Simulation summary

Crystal, Space group, Case, Functional, Remark, Largest local spin magnetic moment μ_spin [μB], lab value
rhombohedral FeLa2LiO6, R-3, -, PBEsol+U, not the ground state, 3.004, -
tetragonal MnY2AsO8(100) slab, I-4m2, thickness t = 3.5 Å, r²SCAN, -, 1.542, -
BaTa2O6, C2/m, "W substituting for Ta, 1 in 12", PBEsol, doubtful: two programs disagree under PBEsol, 0.377, -
tetragonal Cu2SrO2, I41/amd, "Ir on the Sr site, Ir doping level: 25%", r²SCAN, doubtful: the result may have an error that comes from the set-up or the analysis, 1.158, -
Rh5NiAl4, P4/mmm, "(110) surface, 4.2 Å film", HSE06, -, 1.413, -
cubic Cu3Gd3Sb4, I-43d, -, r²SCAN50, -, 7.104, -
orthorhombic CoCs2SiO4, Cmc21, -, PBEsol, -, 2.346, -
LiRuBi2O6, P21/c, -, r²SCAN, not the ground state, 1.692, -
VMoO5, P4/n, -, HSE06, -, 0.732, "ordered moment = 0.41 μB (for V, 2 K, neutron powder diffraction)"
epsilon-iron monosilicide, P213, "Bi on the Si site, 1/16 substitution", PBEsol, -, 0.271, -
triclinic CuCs3F6, P-1, -, LDA, -, 0.000, -
monoclinic MnLiF4(010) slab, P21/c, thickness t = 9.3 Å, HSE06, -, 3.457, -
tetragonal MnRb2F5, P4/mmm, -, LDA, -, 3.770, "ordered moment = 3.3 μB (for Mn, neutron powder diffraction)"
TiCu3O4, P2/m, -, optB88-vdW, "doubtful: the moment doesn't fit the electron count, so bands are partly filled on this k-mesh", 0.482, -
VSnPt2Se8, P2/m, -, HSE12s, -, 1.946, -
orthorhombic NaCuF3 (sodium trifluorocuprate), Pnma, "(001) surface plane, thickness t = 10.7 Å", HSE12s, -, 0.877, -
MnGa2O4, I-4, -, r²SCAN+rVV10, -, 4.229, "MnGa2O4 (spinel, Fd-3m): ordered moment = 3.6 μB (for Mn, Mn2+ on tetrahedral A sites, neutron diffraction)"
tetragonal ZnVMg6O8, P4/mmm, -, r²SCAN+D3(BJ)-ATM, -, 2.358, -
CrSeBr, Pmmn, -, HSE06, -, 3.142, -
cubic hafnium vanadate, Pa-3, "Ge on the O site (next to 2 V), 1/28 substitution", DD-r²SCANH, "doubtful: differences from other cells or methods may come from unequal k-meshes, smearings or other settings", 0.556, -
orthorhombic ErSeO3Cl, Pnma, -, PBEsol, -, 2.865, -
monoclinic CuWO4 (cupric tungstate), P21/c, -, HSE06, not the ground state, 0.781, CuWO4 (P-1): ordered moment = 0.67 μB (for Cu)
Ba3FeTa2O9, P-3m1, -, r²SCAN+rVV10, -, 3.676, -
tetragonal MnYbSb2, P4/nmm, -, MS1, 4f levels left out; 4f moments left out, 3.571, "MnYbSb2 (orthorhombic Pnma): ordered moment = 3.17 μB (single crystal, for Mn, single-crystal neutron diffraction)"
HCrO2, Pc, -, vdW-DF, -, 2.679, -
LaBrI2, -, "Se on the Br site in a sheet, 1/8 substitution", SCAN+rVV10, "doubtful: differences from other cells or methods may come from unequal k-meshes, smearings or other settings", 0.486, -
TiTaO4, P2/c, "(001) surface, 10.0 Å film", HSE06, -, 0.782, -
rhombohedral MoY3O6, R-3, "W on the Mo site (site 2 of 2), 1/4 substitution", r²SCAN+D3(BJ)-ATM, -, 1.977, -
orthorhombic GaCoCuO4, Imma, -, HISS, not the ground state, 2.625, -
LN-type zinc metatitanate, -, "Mo on the Zn site, 1/8 substitution", vdW-DF2, "doubtful: differences from other cells or methods may come from unequal k-meshes, smearings or other settings", 1.511, -
triclinic CuCd2P2O8(001) slab, P-1, thickness t = 13.0 Å, PBEsol, -, 0.619, -
orthorhombic Mn2YPN(100) slab, Cmcm, thickness t = 5.4 Å, HSE12s, -, 3.859, -